Simulation summary

formula  symmetry  method  result  lab value
rhombohedral Mg2In3AlO8  R-3m  MACE-MPA-0 (machine-learned potential)  elastic constant C44 60.41 GPa  -
trigonal Zr3CN2  P-3m1  PET-OMAD-S (machine-learned potential)  elastic constant C44 172.1 GPa  -
tetragonal Sr2TiPbO6  P4mm  GGA-PBE  elastic constant C44 41.97 GPa; highest zone-centre vibration of the computed cell 723.7 cm⁻¹; Poisson's ratio (Hill average) 0.276; longitudinal speed of sound in a polycrystal 4.754 km/s; transverse speed of sound in a polycrystal 2.644 km/s; elastic Debye temperature 359.5 K  -
trigonal ZnCd3Cl6Br2  P3m1  PET-MAD-S 1.6+D3(BJ) (machine-learned potential)  elastic constant C44 6.59 GPa; highest zone-centre vibration of the computed cell 246.2 cm⁻¹  -
Ta2NbVN4  P3m1  PET-MAD-S 1.6 (machine-learned potential)  elastic constant C44 165.1 GPa  -
rhombohedral Pb4SnS2Te3  R-3m  MACE-MPA-0 (machine-learned potential)  elastic constant C44 31.80 GPa; Poisson's ratio (Hill average) 0.282; longitudinal speed of sound in a polycrystal 3.081 km/s; transverse speed of sound in a polycrystal 1.697 km/s; elastic Debye temperature 178.4 K  -
trigonal Sn2GeSeTe2  P3m1  MACE-MPA-0 (machine-learned potential)  elastic constant C44 13.46 GPa; Poisson's ratio (Hill average) 0.291; longitudinal speed of sound in a polycrystal 2.649 km/s; transverse speed of sound in a polycrystal 1.438 km/s; elastic Debye temperature 153.5 K  -
Fe3Co2Ni  P4/mmm  SevenNet-l3i5 (machine-learned potential)  elastic constant C44 149.6 GPa  -
tetragonal SrTiO3  I4/mcm  DFT-LDA  elastic constant C44 81.01 GPa; Poisson's ratio (Hill average) 0.275; longitudinal speed of sound in a polycrystal 7.984 km/s; transverse speed of sound in a polycrystal 4.449 km/s; elastic Debye temperature 653.2 K  Debye temperature = 495 K (single crystal, calorimetric, relaxation calorimetry); SrTiO3 (Pm-3m): Poisson's ratio = 0.236; SrTiO3 (perovskite structure, Pm-3m): longitudinal speed of sound = 8.03 km/s (polycrystal), transverse speed of sound = 4.78 km/s (polycrystal)
CeNiAs  P63/mmc  SevenNet-0 (machine-learned potential)  elastic constant C44 33.97 GPa; Poisson's ratio (Hill average) 0.381; longitudinal speed of sound in a polycrystal 4.222 km/s; transverse speed of sound in a polycrystal 1.851 km/s; elastic Debye temperature 231.7 K  -
tetragonal Ti5CN4  I4/m  MACE-MPA-0 (machine-learned potential)  elastic constant C44 179.3 GPa  -
rhombohedral BiSbSeTe2  R3m  PET-OMat-S+D3(BJ) (machine-learned potential)  elastic constant C44 31.35 GPa  -
Ti2Sn3S5Se5  P3m1  SevenNet-l3i5+D3(BJ) (machine-learned potential)  elastic constant C44 11.67 GPa  -
trigonal ordered GaTe0.5Se0.5  P3m1  MACE-MPA-0+D3(BJ) (machine-learned potential)  elastic constant C44 13.95 GPa  -
TaN  I41md  SevenNet-0 (machine-learned potential)  elastic constant C44 136.8 GPa; Poisson's ratio (Hill average) 0.308; longitudinal speed of sound in a polycrystal 6.014 km/s; transverse speed of sound in a polycrystal 3.171 km/s; elastic Debye temperature 474.9 K  -
CuAlTi2O6  R3  GGA-PBE  elastic constant C44 63.47 GPa; Poisson's ratio (Hill average) 0.323; longitudinal speed of sound in a polycrystal 7.831 km/s; transverse speed of sound in a polycrystal 4.005 km/s; elastic Debye temperature 619.0 K  -
tetragonal Cu3Ni5  I4/mmm  SevenNet-l3i5 (machine-learned potential)  elastic constant C44 92.97 GPa; Poisson's ratio (Hill average) 0.333  -
rhombohedral Hg2Zn3S4Se  R3m  PET-OMAD-S (machine-learned potential)  elastic constant C44 20.89 GPa  -
Sr2HfPbO6  P4/mmm  GGA-PBEsol  elastic constant C44 64.41 GPa; highest zone-centre vibration of the computed cell 793.5 cm⁻¹  -
tetragonal TlGaTe2 (thallium gallium telluride)  I4/mcm  GGA-PBEsol  elastic constant C44 18.60 GPa; Poisson's ratio (Hill average) 0.261; longitudinal speed of sound in a polycrystal 2.618 km/s; transverse speed of sound in a polycrystal 1.490 km/s; elastic Debye temperature 159.6 K  Debye temperature = 155 K (TlSe type)
rhombohedral Hf3ZrMo2N6  R3  SevenNet-0 (machine-learned potential)  elastic constant C44 73.44 GPa; Poisson's ratio (Hill average) 0.329; longitudinal speed of sound in a polycrystal 5.807 km/s; transverse speed of sound in a polycrystal 2.934 km/s; elastic Debye temperature 436.8 K  -
tetragonal ordered ZnSe0.5Te0.5  P-4m2  Stillinger-Weber (force field)  elastic constant C44 37.03 GPa; Poisson's ratio (Hill average) 0.315; longitudinal speed of sound in a polycrystal 4.637 km/s; transverse speed of sound in a polycrystal 2.410 km/s; elastic Debye temperature 272.3 K  -
rhombohedral LaBiFe2O6  R3  PET-OMat-S (machine-learned potential)  elastic constant C44 58.61 GPa  -
TiMoC  I-4m2  SevenNet-0 (machine-learned potential)  elastic constant C44 75.64 GPa; Poisson's ratio (Hill average) 0.289; longitudinal speed of sound in a polycrystal 6.974 km/s; transverse speed of sound in a polycrystal 3.797 km/s; elastic Debye temperature 539.3 K  -